Within DFT (r2SCAN), rhombohedral Hf6Zr2C (R-3m, No. 166) is found to have a volume of 20.6 A^3/atom.
Within BEEF-vdW, tetragonal La2Sn2Te (I4/mmm, No. 139) is found to have a net spin moment of 0.00 μB/atom.
Cu2MnTiO6 (P2/m) was studied in r2SCAN+U, where its formation energy from the elements equals -1.82 eV per atom.
SrCdAlF7 (P21212) was studied in DFT (r2SCAN), where its formation energy from the elements equals -3.57 eV per atom.
Ti5SiSb2 (Cmcm) was studied in DFT (r2SCAN), where its net spin moment equals 0.00 μB/atom.
hexagonal TiTaN3 (P6_3/mmc, No. 194) was studied in DFT (r2SCAN), where its density equals 6.63 g cm⁻³, its energy above the lowest-energy combination of other phases equals 215 meV atom⁻¹, its cohesion energy equals 6.66 eV per atom and its total DOS at the Fermi energy equals 0.18 per eV per atom.
Within r2SCANh, orthorhombic Rb3Cu2O5 (Cmcm, No. 63) is found to have a formation energy from the elements of -0.98 eV per atom.
monoclinic MgZnBeS3 (Cc, No. 9) was studied in r2SCAN+rVV10, where its formation energy from the elements equals -1.25 eV per atom.
Within DFT (r2SCAN), orthorhombic Er3Ni4Ge4 (Immm, No. 71) (remark: 4f levels left out) is found to have a theoretical E_gap of 0.00 eV.
tetragonal Be2Si3O8 (P-4, No. 81) was studied in a learned potential, on a structure that the potential relaxed and DFT didn't, where its V_MLIP (MLIP-relaxed geometry, not DFT-relaxed) equals 9.77 A^3/atom, its MLFF formation energy E_form of the MLFF-optimised structure without DFT re-optimisation equals -3.038 eV per atom and its ΔE_MLIP vs. competing phases (MLIP-relaxed, not DFT-relaxed) equals 147 meV atom⁻¹.
Within DFT (r2SCAN), cubic V3Ir (Fm-3m, No. 225) is found to have a volume of 13.4 A^3/atom. Measurements on V3Ir (Pm-3n) find a volume of 13.70 Å³/atom (diffraction).
Within DFT (r2SCAN), rhombohedral NiGe6 (R-3m, No. 166) is found to have a volume of 20.1 A^3/atom.
Within DFT (r2SCAN), triclinic molybdenum monoxide (P-1, No. 2) is found to have a formation energy from the elements of -1.51 eV per atom.
monoclinic Ba3IrO5 (C2/c, No. 15) was studied in r2SCAN+rVV10, where its density equals 7.59 g cm⁻³, its energy above the lowest-energy combination of other phases equals 3 meV atom⁻¹ and its cohesion energy equals 5.52 eV per atom.
tetragonal Al2VO4 (P4_122, No. 91) was studied in hybrid DFT (HSE06), where its theoretical E_gap equals 3.17 eV.
triclinic MoGe4P4 (P-1, No. 2) was studied in r2SCAN+rVV10, where its net spin moment equals 0.00 μB/atom.